Computed values

Formula & Space group & Case & Functional & Result & experiment \\
\hline
rhombohedral ScSnSbTe₄ & R3m & - & rVV10 & volume 32.7 Å³/atom & - \\
tetragonal K₂SCl₄ & I4/mmm & - & PBE0 & lowest optical phonon at the zone centre (negative if imaginary) 55.43 cm⁻¹ & - \\
rhombohedral ZrOHI & R3̄m & - & HSE06+D3(BJ) & lowest optical phonon at the zone centre (negative if imaginary) 62.24 cm⁻¹ & - \\
tetragonal Ba₂InO₃Br & P4/nmm & biaxial ε∥ = -1%, (001) plane & PBEsol+D3(BJ) & calculated smallest direct gap 2.389 eV & - \\
rhombohedral SrNiAuGa & R3m & - & HSE03 & density of states within about 0.2 eV of the Fermi level 0.476 states/eV per atom; mean Fermi velocity 6.956 10⁵ m/s & - \\
tetragonal TaCo₃ & I4/mmm & - & r2SCAN meta-GGA & density of states within about 0.2 eV of the Fermi level 0.865 states/eV per atom; mean Fermi velocity 3.027 10⁵ m/s; spin polarisation near the Fermi level -65.98 %; largest spin moment on one atom 1.254 μB & - \\
orthorhombic CaAuLi & Imm2 & pressurized to 6 GPa & r2SCAN meta-GGA & lowest optical phonon at the zone centre (negative if imaginary) 58.07 cm⁻¹ & - \\
tetragonal HfAu & P4/mmm & - & r2SCAN meta-GGA & density of states within about 0.2 eV of the Fermi level 0.948 states/eV per atom; mean Fermi velocity 5.608 10⁵ m/s; Drude plasma energy (mean over directions) 6.933 eV; Drude plasma energy (in the basal plane) 7.292 eV; Drude plasma energy (along c) 6.153 eV; resistivity times mean free path, ρλ (mean over directions) 6.688 10⁻¹⁶ Ω m² & - \\
monoclinic Na₂CuAg₃Cl₆ & C2 & biaxial ε∥ = -2.4%, (100) plane & WC & calculated band gap 1.08 eV & - \\
orthorhombic Hf₃TaC₂N₂ & Cmmm & lattice parameters set to Hf₃ZrC₂N₂ values & LAK & density of states within about 0.2 eV of the Fermi level 0.273 states/eV per atom & - \\
orthorhombic strontium zinc oxide & Cmcm & - & HISS & volume 13.6 Å³/atom & SrZnO2 (Pnma): volume = 13.90 Å³/atom (diffraction) \\
orthorhombic Sr₂Co₃O₅ & Immm & - & DFT-LDA & density of states within about 0.2 eV of the Fermi level 0.970 states/eV per atom; spin polarisation near the Fermi level -67.08 %; largest spin moment on one atom 2.081 μB & - \\